Simulation summary

WAl (Pm-3m, cubic) by r2SCAN+D3(BJ)-ATM -> formation enthalpy 0.36 eV atom⁻¹
O1-NiO2 by TM -> calculated lowest direct bandgap 1.432 eV
Ba2RuInO6 (Fm-3m, cubic) by B1WC (remark: not the ground state) -> magnetic moment 0.30 Bohr magnetons per atom
Sc3Hf2AlRh6 (Immm, orthorhombic), (010) biaxial strain, ε = -2.4% by r²SCAN -> atomic volume 16.3 Å³/atom
Ti3Si (Pm-3m) by GGA-PBEsol -> direction-averaged ωp 3.743 eV, orientation-averaged ρλ product 10.72 10⁻¹⁶ Ω m²
BaPtSi3 (I4mm, tetragonal) by LDA -> formation enthalpy -0.69 eV atom⁻¹
GaS (R-3m, rhombohedral), ε_[11-20] = -2%, uniaxial by LDA -> atomic volume 20.3 Å³/atom [experiment: unstrained GaS (P63/mmc): volume 21.57 Å³/atom (diffraction)]
Ta3Pd2 (I4/mmm, tetragonal) by EAM (force field) -> atomic volume 17.3 Å³/atom
KAcTe2 (P63/mmc, hexagonal) by HSE -> calculated lowest direct bandgap 2.903 eV
BaMgCu2 (R3m, rhombohedral) by r2SCAN+D3(BJ) -> atomic volume 24.8 Å³/atom
TaVN2 (P31m, trigonal), in the unit cell of TaNbN2 by GGA-PBEsol -> calculated band gap 0.00 eV
Mn2FeCoHfZrSi4 (P2) by GGA-PBEsol -> magnetic moment 0.47 Bohr magnetons per atom
Ti2InAl (I-4m2) by WC -> atomic volume 17.4 Å³/atom
Al2PSb (Pmc21) by LDA -> formation enthalpy -0.37 eV atom⁻¹
Ca2Pb3O8 (C2/m, monoclinic), under 15 GPa by GGA-PBEsol -> atomic volume 13.5 Å³/atom
Au4AgIn (C2/m, monoclinic), ε_[001] = -1.6%, uniaxial by PET-OMAD-S (machine-learned potential) -> lowest optical-branch frequency at the BZ center (negative for an imaginary mode) 57.60 cm⁻¹
TiRh3 (Pm-3m), -1.5% uniaxial strain along [111] by LDA (VWN) -> average DOS within approximately ±0.2 eV of the Fermi level 0.924 states/eV per atom, average Fermi velocity 4.064 10⁵ m/s
BaSeSO6 (R3, rhombohedral) by r2SCAN+D3(BJ) -> formation enthalpy -1.58 eV atom⁻¹
Na3TeF (Pm-3m, cubic) by r2SCAN+D4 -> atomic volume 20.1 Å³/atom
PbMg4Te3Se2 (C2/m, monoclinic) by SOGGA -> formation enthalpy -0.81 eV atom⁻¹
Pb4S3Se (Pmmm, orthorhombic) by MS-PBEl (remark: doubtful) -> hole effective mass (harmonic mean over directions) 0.134 m_0
Cu2HgSnSe2Te2 (C2, monoclinic) by HSE -> formation enthalpy -0.33 eV atom⁻¹
LaGe2Al2 (I4/mmm, tetragonal) by vdW-DF3-opt2 -> average DOS within approximately ±0.2 eV of the Fermi level 0.439 states/eV per atom
PtPd5 (P-6m2, hexagonal) by r2SCAN-L -> atomic volume 15.4 Å³/atom
Mg3CdO4 (P-43m, cubic) by GGA-PBEsol -> calculated band gap 2.02 eV
SrAu2ZnSn (I-4m2, tetragonal) by vdW-DF2 (remark: doubtful: it relaxed to a cell whose proportions differ from the given one's by over 8%) -> atomic volume 26.8 Å³/atom
Ba2SrS3 (P-3m1, trigonal) by LDA -> atomic volume 29.2 Å³/atom
ZnTl2 (I4/mcm, tetragonal), in the unit cell of ZnIn2 by HSE -> average DOS within approximately ±0.2 eV of the Fermi level 0.358 states/eV per atom
TaAu (P4/mmm) by WC -> average DOS within approximately ±0.2 eV of the Fermi level 0.699 states/eV per atom, average Fermi velocity 6.135 10⁵ m/s
Ti6Nb2VZn3 (Cmmm, orthorhombic), (001) biaxial strain, ε = -2.4% by r2SCAN+SOC -> average DOS within approximately ±0.4 eV of the Fermi level 1.219 states/eV per atom, E_strain 8.322 meV/atom, avg. in-plane stress (+ = tension) -3.465 GPa
Zr6InZn (Pm-3, cubic) by rSCAN -> calculated band gap 0.00 eV
InAl3Sb4 (I-42m, tetragonal), (100) plane strained biaxially by +2%, remaining dimensions unchanged by GLLB-SC -> calculated band gap 1.44 eV